crystal, symmetry, case, method, remark, result, experimental value
dysprosium orthogallate (DyGaO3), "R3c, #161", -, MACE-MPA-0 (machine-learned potential), without LO-TO splitting, highest zone-center phonon 643 cm-1, -
WMoSe4, "Pmmn, #59", -, DFT-PBE, -, theoretical smallest direct gap 1.068 eV, "WMoSe4 (alloy, P63/mmc): smallest direct gap = 1.56 eV (optical absorption at room temperature)"
Pd2NiGe2Si, P-4m2, -3.6% biaxial strain in the (001) plane, DFT-PBE, -, density of states within about 0.2 eV of the Fermi level 0.274 states/eV per atom, -
SnSi2O6, C2, -1% uniaxial strain along [100], rigid-ion Morse (force field), -, volume 14.7 Å³/atom, -
Mg2CdZn5O8, "Cm, #8", -0.5% isotropic strain within the (001) plane, DFT (LDA), -, "hole mass (harmonic mean over directions) 0.776 m_e; energy relative to the unstrained cell 0.270 meV/atom; mean in-plane stress, positive in tension -0.738 GPa", -
GeSiO4, "C2, #5", -1% isotropic strain within the (001) plane, DFT-PBEsol, -, longest distance from Si to its first shell of neighbours 1.634 Å; strain normal to the (001) plane 0.255 %, -
ZnAl2O4 spinel, Fd-3m, +0.75% uniaxial strain along [111], SevenNet-l3i5 (machine-learned potential), -, "energy relative to the unstrained cell 0.550 meV/atom; uniaxial stress, positive in tension 2.413 GPa", -
LiNa2CuSe2, "P-6m2, #187", -1% isotropic strain within the (0001) plane, DFT-PBEsol, without LO-TO splitting, highest zone-center phonon 477 cm-1, -
β-trigermanium tetranitride, "P6_3/m, #176", -, DFT-PBEsol, -, lattice constant a 8.057 Å; lattice constant c 3.084 Å; density 5.247 g/cm³; mean distance to the nearest neighbour 1.837 Å; shortest distance from Ge to its first shell of neighbours 1.835 Å; longest distance from Ge to its first shell of neighbours 1.850 Å, a = 8.032 Å (powder diffraction); Ge3N4 (phase not stated): density = 5.2 g/cm³
cubic gallium(III) antimonide, -, +1% isotropic strain within the (001) plane, DFT-PBE, -, volume 30.6 Å³/atom, -
GaAlO3, "Pmn2_1, #31", -1% isotropic strain within the (001) plane, DFT-PBEsol, -, theoretical smallest direct gap 2.509 eV, "GaAlO3 (alloy, R-3c): band gap = 6.45 eV (film, XPS energy-loss onset)"
Hf2AlC MAX phase, P63/mmc, -, MACE-MPA-0 (machine-learned potential), -, formation energy -0.74 eV/atom, -
Ta3NbN4, P3m1, -, DFT-PBE, -, volume 13.2 Å³/atom, -
La3Ir8Ag, "R3m, #160", -, PET-MAD-S 1.6 (machine-learned potential), -, formation energy -0.52 eV/atom, -
TaNbCN, Pmm2, +2.4% biaxial strain in the (010) plane, PET-OMat-S (machine-learned potential), without LO-TO splitting, highest zone-center phonon 585 cm-1, -
HfZr4CN4, "R3m, #160", -, rSCAN, -, theoretical band gap 0.00 eV, -
Cd6SSe2Te3, "Cm, #8", "-2.25% (001) biaxial strain, out-of-plane dimension fixed", PET-OMAD-S (machine-learned potential), -, "energy relative to the unstrained cell 10.30 meV/atom; mean in-plane stress, positive in tension -2.522 GPa", -
Hf2V2GeSi, "P4mm, #99", -, PET-OMat-S (machine-learned potential), -, bulk modulus 158 GPa, -
Pd3Ni3GeSi2, P-6, +2.4% biaxial strain in the (0001) plane, DFT-PBE, -, density of states within about 0.2 eV of the Fermi level 0.241 states/eV per atom, -
LuRuB, "P-62m, #189", -, DFT-PBEsol, doubtful, formation energy -0.41 eV/atom, -
Nb4CoS8, "P6_3/mmc, #194", -, DFT-PBE, -, theoretical band gap 0.00 eV, -
ZnGe2O5, "Cmcm, #63", lattice fixed to that of ZnSn2O5, DFT-PBEsol, -, mean distance to the nearest neighbour 2.000 Å; mean distance from the Ge site to its 6 nearest neighbours 2.041 Å, -
InSc2AlN4, "P-4m2, #115", +1.5% isotropic strain within the (001) plane, PET-MAD-S 1.6+D3(BJ) (machine-learned potential), -, volume 13.6 Å³/atom, -
TiSn2S2Se4, "P3m1, #156", "uniaxially strained by +2% along [11-20], zero transverse strain", HSEsol, "doubtful: the step to a band edge, which was taken from another method's bands, may not hold here", theoretical band gap 0.53 eV, -
GeZr2TiO8, "I-4, #82", lattice fixed to that of HfZr2TiO8, DFT-PBEsol, -, theoretical band gap 3.04 eV, -
LaScFe4, F-43m, +3% uniaxial strain along [001], DFT-PBEsol, -, "density of states within about 0.2 eV of the Fermi level 1.105 states/eV per atom; spin polarisation near the Fermi level -25.31 %; largest spin moment on one atom 1.933 μB; energy relative to the unstrained cell 3.275 meV/atom; uniaxial stress, positive in tension 2.413 GPa", -
B2 nickel monoaluminide, "Pm-3m, #221", +1.5% isotropic strain within the (001) plane, DFT (r2SCAN), without LO-TO splitting, highest zone-center phonon 305 cm-1, -
tellurium (Te), "Pm-3m, #221", -2% isotropic strain within the (001) plane, DFT-PBE, -, theoretical band gap 0.00 eV, unstrained Te (P3121): band gap = 0.34 eV (bulk)
rock-salt SnTe, Fm-3m, -, DFT-PBEsol, -, volume 30.9 Å³/atom, volume = 31.11 Å³/atom (diffraction)
A7 elemental antimony, -, -, PBE+D3, -, volume 31.4 Å³/atom, volume = 30.20 Å³/atom (diffraction)
CoPt2Ni, "P3m1, #156", -1.5% isotropic strain within the (0001) plane, DFT (LDA), -, magnetic moment 0.77 μB/atom, -
ZrGa2-type TiAl2, -, -1% uniaxial deformation along [010], DFT-PBE, without LO-TO splitting, highest zone-center phonon 348 cm-1, -